Calculated properties

At the GGA-PBE level, In5AlN6 [P3m1] (-1.5% biaxial strain in the (0001) plane) shows a strain energy of 5.800 meV per atom and an average of the two in-plane principal stresses (tension taken as positive) of -3.921 GPa.
According to GGA-PBE, MgZn3O4 [Cm] (-3% biaxial strain in the (100) plane) has an electron effective mass m* of 0.21 m0.
At the PET-MAD-S 1.6 (machine-learned potential) level, Bi2 Ge2 Te5 [No. 8] shows a mean atomic volume of 33.4 Å³ per atom.
According to HSE, InGa3As4 [P-43m] has a calculated VBM–CBM gap of 0.76 eV. As measured, In0.25Ga0.75As (alloy, F-43m) has a band gap of 1.18 eV (film, strained on GaAs, optical measurement).
According to GGA-PBEsol, Ni (nickel) has a DOS near EF (about ±0.2 eV) of 1.712 states/eV per atom, an average Fermi velocity of 2.810 10⁵ m/s, a near-EF spin polarization of -79.49 % and a largest atomic spin magnetic moment of 0.693 μB. Experimentally, it has an ordered moment of 0.6 μB (for Ni, reduced to saturation at 0 K).
According to HSE, In8Te2Se5S [Pm] has a calculated VBM–CBM gap of 0.99 eV.
At the r²SCAN level, zinc-blende beryllium monosulfide (under uniaxial strain of +1.5% in the [001] direction) shows a calculated VBM–CBM gap of 3.53 eV. Experimentally, unstrained BeS (F-43m) has a band gap of 5.5 eV.
According to GW (G₀W₀@PBE), cubic perovskite potassium metaniobate (under uniaxial strain of -2.4% in the [111] direction) has a calculated direct band gap of 3.004 eV.
According to MACE-MPA-0 (machine-learned potential), Ga1 Ge1 Sb1 Se4 [No. 119] has a ΔEf of -0.22 eV/atom.
At the WC level, Cu2NiSn [F-43m] shows a mean atomic volume of 13.4 Å³ per atom. When Cu2NiSn (Fm-3m) is measured, the volume is 13.26 Å³/atom (diffraction).
According to MACE-MPA-0 (machine-learned potential), Ge3 Sn1 [No. 186] has a mean atomic volume of 26.3 Å³ per atom.
At the PET-OMAD-S (machine-learned potential) level, HfZrO4 (hafnium zirconate) [No. 115] shows a lowest q = 0 optical phonon frequency ν_opt (minus sign if imaginary) of 99.45 1/cm.
At the PBE+D3(BJ) level, HfVSSe3 [P3m1] (+1% uniaxial strain along [1-100], other dimensions held) shows an average nearest-neighbor distance of 2.551 Å, a minimum distance from Se to its nearest neighbors of 2.519 Å and a distance from selenium to the furthest atom in its first coordination sphere of 2.644 Å.
At the r²SCAN level, Ba1 O6 Sr1 Zr2 [No. 38] (remark: doubtful: it includes the strain energy of another functional's geometry) shows an energy difference ΔE with respect to the Fm-3m phase of -3.26 meV per atom.
According to GGA-PBEsol, Al2 Cu1 [No. 139] (at 3 gigapascals) has a DOS near EF (about ±0.2 eV) of 0.362 states/eV per atom.
At the bond-order (force field) level, ZnTe (zinc telluride) [No. 186] (at 4 gigapascals) shows a mean atomic volume of 25.9 Å³ per atom. Experiment gives ZnTe (F-43m) at ambient pressure a volume of 28.08 Å³/atom (diffraction).